DFT results

Task: estimate the optB88-vdW result for the tungsten silicide WSi in Cmmm.
Answer: volume per atom 14.9 Å3/atom

Q: What does PBE give for SnGeSi2O8 in P1 (-1.5% equibiaxial strain in (001))?
A: The volume per atom is 16.9 Å3/atom.

Task: estimate the optB88-vdW result for ScNbAs2Cl2 in P-6m2.
Answer: volume per atom 21.3 Å3/atom

Q: What does PET-OMAD-S (machine-learned potential) give for w-boron nitride in P63mc (-1% equibiaxial strain in (10-10))?
A: The volume per atom is 5.8 Å3/atom.
When unstrained BN (F-43m) is measured, the volume is 5.91 Å³/atom (diffraction).

Task: estimate the PBE result for fcc iron (remark: not the ground state).
Answer: volume per atom 10.7 Å3/atom
When it is measured, the volume is 11.58 Å³/atom (diffraction).

Q: What does PET-MAD-S 1.6+D3(BJ) (machine-learned potential) give for CdTeMoO6 in P-421m (+1% equibiaxial strain in (001))?
A: The volume per atom is 14.0 Å3/atom.
Experiment gives unstrained CdTeMoO6 (P-421m) a volume of 14.05 Å³/atom (diffraction).

Task: estimate the PBE result for the hafnium tungsten oxide HfWO5 in Pm.
Answer: volume per atom 14.0 Å3/atom

Task: estimate the CHGNet 0.3.0+D3(BJ) (machine-learned potential) result for 3C-aluminum nitride (+1% [001] uniaxial strain).
Answer: volume per atom 10.5 Å3/atom
In experiments on unstrained AlN (P63mc), the volume is 10.43 Å³/atom (diffraction).

Task: estimate the MEAM (force field) result for the Mn-Co compound MnCo7 in P4/mmm (-2.4% equibiaxial strain in (001)).
Answer: volume per atom 10.9 Å3/atom

Task: estimate the PBE result for the calcium iron germanide Ca5Fe17Ge8 in Amm2.
Answer: volume per atom 16.0 Å3/atom

Q: What does revTPSS give for Ba2AlTaO6 (barium aluminum tantalate) in P4/mmm?
A: The volume per atom is 12.9 Å3/atom.

Task: estimate the MACE-MPA-0+D3(BJ) (machine-learned potential) result for KScSTe in R3m (+1.5% [11-20] uniaxial strain).
Answer: volume per atom 26.7 Å3/atom

Task: estimate the RPBE result for the manganese bismuth arsenide Mn2BiAs in P-6m2.
Answer: volume per atom 20.7 Å3/atom

Task: estimate the PET-OMAD-S (machine-learned potential) result for KLiTe2 in P63/mmc (at 0.5 GPa).
Answer: volume per atom 32.9 Å3/atom

Q: What does MACE-MPA-0 (machine-learned potential) give for R-Nb2O5 in C2/m?
A: The volume per atom is 14.7 Å3/atom.
Experiment gives it a volume of 14.64 Å³/atom (diffraction).

Q: What does PBEsol give for the Ti-Nb-Co compound TiNbCo6 in P-6m2 (remark: doubtful)?
A: The volume per atom is 11.4 Å3/atom.